Simulation summary

1. ordered SiTe₀.₅S₁.₅ (Cm): r2SCAN+D3(BJ) ρ_calc 2.787 g cm⁻³, average nearest-neighbour interatomic distance 2.197 Å, lattice constant a 11.78 Å, lattice parameter b 5.699 Å, lattice parameter c 5.603 Å, cell angle beta (conventional cell) 117.5 deg
2. Sr2PI (P-3m1): r²SCAN ρ_calc 3.901 g cm⁻³, average nearest-neighbour interatomic distance 3.167 Å, lattice constant a 4.450 Å, lattice parameter c 8.269 Å, mean Sr-site bond distance (CN = 3) 3.015 Å
3. ordered CuTe₀.₅S₀.₅ (Cmc2₁): PBEsol ρ_calc 6.047 g cm⁻³, average nearest-neighbour interatomic distance 2.310 Å, lattice constant a 4.001 Å, lattice parameter b 9.926 Å, lattice parameter c 7.932 Å, average distance from the Cu site to its first coordination shell 2.516 Å
4. PtTe (P6₃/mmc): PBEsol ρ_calc 12.52 g cm⁻³, average nearest-neighbour interatomic distance 2.789 Å, lattice constant a 4.222 Å, lattice parameter c 5.547 Å, mean Pt-site bond distance (CN = 8) 2.796 Å; vs measured: a = 4.138, c = 5.461 Å (NiAs type)
5. TaPtAl (Imma): r²SCAN ρ_calc 14.37 g cm⁻³, average nearest-neighbour interatomic distance 2.659 Å, lattice constant a 5.081 Å, lattice parameter b 5.200 Å, lattice parameter c 7.050 Å, mean Pt-site bond distance (CN = 6) 2.554 Å
6. HfSnO₄ (Pnc2): r²SCAN ρ_calc 8.286 g cm⁻³, average nearest-neighbour interatomic distance 2.031 Å, lattice constant a 5.220 Å, lattice parameter b 4.858 Å, lattice parameter c 5.709 Å, average bond length from Sn to its 6 closest atoms 2.073 Å
7. HfPd2In (Fm-3m): r²SCAN ρ_calc 11.99 g cm⁻³, average nearest-neighbour interatomic distance 2.834 Å, lattice constant a 6.545 Å, mean Hf-site bond distance (CN = 8) 2.834 Å; vs measured: a = 6.534 Å (polycrystal, powder X-ray diffraction)
8. NiCu₈ (I4/mmm): r²SCAN ρ_calc 9.264 g cm⁻³, average nearest-neighbour interatomic distance 2.505 Å, lattice constant a 7.553 Å, lattice parameter c 3.564 Å, mean Cu-site bond distance (CN = 12) 2.519 Å
9. NbW (Fd3̄m), -2% uniaxial deformation along [001]: r²SCAN ρ_calc 13.83 g cm⁻³, average nearest-neighbour interatomic distance 2.785 Å, shortest W–neighbor distance in the first coordination shell 2.785 Å, maximum distance from W to its first-shell neighbors 2.785 Å, mean transverse strain ε_trans 0.627 %
10. Pb₅Si₂C (Cmm2): r²SCAN ρ_calc 8.382 g cm⁻³, average nearest-neighbour interatomic distance 2.396 Å, lattice constant a 7.091 Å, lattice parameter b 10.99 Å, lattice parameter c 5.614 Å, average distance from the Pb site to its first coordination shell 3.041 Å
11. trigonal cesium nonachlorodibismuthate: HSE06 ρ_calc 3.720 g cm⁻³, average nearest-neighbour interatomic distance 2.906 Å, lattice constant a 7.803 Å, lattice parameter c 9.615 Å, mean Bi-site bond distance (CN = 3) 2.579 Å; vs measured: a = 7.671, c = 9.458 Å (trigonal high-temperature modification, single crystal, 298 K, single-crystal X-ray diffraction); Cs3Bi2Cl9 (Pnma): density = 3.848 g/cm³ (298 K)
12. K2SrMg2S4 (C2/m): HSE06 ρ_calc 2.313 g cm⁻³, average nearest-neighbour interatomic distance 2.674 Å, lattice constant a 16.13 Å, lattice parameter b 4.161 Å, lattice parameter c 7.950 Å, cell angle beta (conventional cell) 112.8 deg